| formula | symmetry | system | measured | theory | calculated minimum direct energy gap [eV] |
|---|---|---|---|---|---|
| scheelite-type calcium molybdenum oxide | - | (001)-plane biaxial strain: +2%, cell clamped out of plane | unstrained CaMoO4 (tetragonal scheelite, I41/a): band gap = 4.5 eV (single crystal, optical absorption) | DFT (LDA) | 3.165 |
| In2AlP2As | P3m1, No. 156 | (0001)-plane biaxial strain: -3% | - | M06 | 2.217 |
| Al7As5Sb2 | R3m | at 3 GPa | - | DFT-HSE06 | 1.567 |
| CsLaSeTe | R3m, No. 160 | - | - | MS-B86bl | 2.542 |